PET-MAD-S 1.6 (machine-learned potential) predicts that ScRhZnAu [Pmmm, No. 47] has a G_VRH of 47.88 GPa, a Hill-averaged Young's modulus of 128.7 GPa, a Poisson's ratio (Voigt–Reuss–Hill average) of 0.344, an isotropic aggregate V_P of 4.331 km/s, a S-wave velocity of the polycrystalline material of 2.113 km/s and a θ_D from the mean sound velocity of 281.2 K.
DFT-PBEsol gives Cs3RbMg4Bi4 [I4mm] an enthalpy of formation of -0.5 eV/atom.
MACE-MPA-0 (machine-learned potential) predicts that Ca3GaO [Pm-3m, No. 221] (+1.6% biaxial strain in the (001) plane) has a frequency of the lowest Γ-point optical mode (negative values denote imaginary frequencies) of 90.19 1/cm.
DFT-PBEsol predicts that ordered Ba0.5Ca0.5 [Pmmn, No. 59] has an enthalpy of formation of 0.0 eV/atom.
DFT-HSE06 predicts that NaHfS2 [R-3m, No. 166] has an elastic stiffness coefficient c13 of 35.10 GPa, an elastic stiffness coefficient c33 of 101.0 GPa, an elastic stiffness coefficient c44 of 37.44 GPa, a Poisson's ratio (Voigt–Reuss–Hill average) of 0.239, an isotropic aggregate V_P of 4.629 km/s and a S-wave velocity of the polycrystalline material of 2.709 km/s.
DFT-PBEsol gives Cu5Ag [F-43m, No. 216] a cell volume per atom of 13 Å³/atom.
WC gives BaCu4P2 [Cmmm] a density of states N(E) averaged over approximately E_F ± 0.2 eV of 0.365 states/eV per atom.
DFT-HSE06 gives PbSe2 [Pnnm, No. 58] a theoretical minimum direct energy gap of 1.038 eV.
HSE12 predicts that Ti4InC2Se [P-6m2, No. 187] has a density of states N(E) averaged over approximately E_F ± 0.2 eV of 0.172 states/eV per atom.
DFT (LDA) gives Co2TiSi2 [I4/mmm, No. 139] a cell volume per atom of 12 Å³/atom.
vdW-DF3-opt1 gives Al3PSb2 [P3m1, No. 156] an enthalpy of formation of -0.3 eV/atom.
HSE12s predicts that CsNO3 [R3m, No. 160] has a theoretical band gap of 5.8 eV.
GFN1-xTB (tight binding) predicts that GeSi6C [R3m, No. 160] has a cell volume per atom of 20 Å³/atom.
DFT-HSE06 gives AlB3P3As [Pm, No. 6] a theoretical minimum direct energy gap of 1.274 eV.
DFT-r2SCAN gives BeCd3Se2Te2 [Cmm2] (remark: without LO-TO splitting) an ω_max(Γ) of 407 1/cm.
DFT-PBEsol predicts that Ti2S2SeTe [P3m1, No. 156] has a theoretical band gap of 0.0 eV.
PBEsol+DMFT predicts that YMoO3 [Pnma, No. 62] (+2.4% uniaxial strain along [001], other dimensions held) (remark: not the ground state) has a maximum PM-phase persistent d-shell moment of 2.665 μ_B and a largest unscreened (instantaneous) d-shell local moment of 2.857 μ_B.
HSE06+D3(BJ) gives Sn3S3Se2Te [R3, No. 146] a frequency of the lowest Γ-point optical mode (negative values denote imaginary frequencies) of 64.42 1/cm.
r2SCAN+D3(BJ) predicts that rhombohedral Sb2Te3 [R-3m] (+0.8% uniaxial strain along [1-100]) has an average Poisson strain of -0.259 %.
DFT-HSE06 gives fluorite-type LaH2 (+3% biaxial strain in the (110) plane) a cell volume per atom of 16 Å³/atom. In experiments on unstrained LaH2 (Fm-3m), the volume is 15.00 Å³/atom (diffraction).
vdW-DF2 gives Cu2TeI3Br3 [P1, No. 1] an enthalpy of formation of -0.5 eV/atom.
DFT-r2SCAN predicts that Li2HgSiTe4 [I-42m, No. 121] has a cell volume per atom of 31 Å³/atom.
PBEsol+DMFT gives half-Heusler ScPdSb [F-43m] (+1.5% biaxial strain in the (001) plane, other dimensions held) a maximum PM-phase persistent d-shell moment of 0.000 μ_B and a largest unscreened (instantaneous) d-shell local moment of 0.730 μ_B.
DFT-PBEsol predicts that Zr2Se [P63/mmc] has a density of states N(E) averaged over approximately E_F ± 0.2 eV of 0.534 states/eV per atom, a direction-averaged Drude plasma frequency of 2.091 eV, a bare in-plane plasma frequency ω_p,ab of 2.289 eV, a bare c-axis plasma frequency ω_p,c of 1.623 eV, an orientation-averaged ρλ product of 30.59 10⁻¹⁶ Ω m² and a (ρλ)_ab of 27.11 10⁻¹⁶ Ω m².
HISS gives ZnGa2SiAs4 [I-42m, No. 121] a theoretical minimum direct energy gap of 2.168 eV.
DFT-PBEsol gives Sn4SSeTe2 [R3m] (at 3 GPa) a cell volume per atom of 26 Å³/atom.
rev-vdW-DF2 gives TiSTe [C2/m, No. 12] a density of states N(E) averaged over approximately E_F ± 0.2 eV of 0.334 states/eV per atom.
DFT-HSE06 gives Sc3In3Al2N8 [P2/m] (-3% uniaxial strain along [010], other dimensions held) a theoretical band gap of 3.1 eV.
DFT-r2SCAN gives Sc2CS [R3m, No. 160] (+2% biaxial strain in the (0001) plane, other dimensions held) (remark: without LO-TO splitting) an ω_max(Γ) of 524 1/cm.
PET-OMat-S (machine-learned potential) predicts that InGa2AlSb4 [Amm2, No. 38] has an isotropic aggregate V_P of 3.867 km/s, a S-wave velocity of the polycrystalline material of 2.193 km/s and a θ_D from the mean sound velocity of 229.4 K.
r2SCAN+SOC gives HfCuSi2 [P4/nmm, No. 129] (+2.4% biaxial strain in the (001) plane) a cell volume per atom of 15 Å³/atom.
rev-vdW-DF2 predicts that BaAu2GaGe [I-4m2, No. 119] has a cell volume per atom of 24 Å³/atom.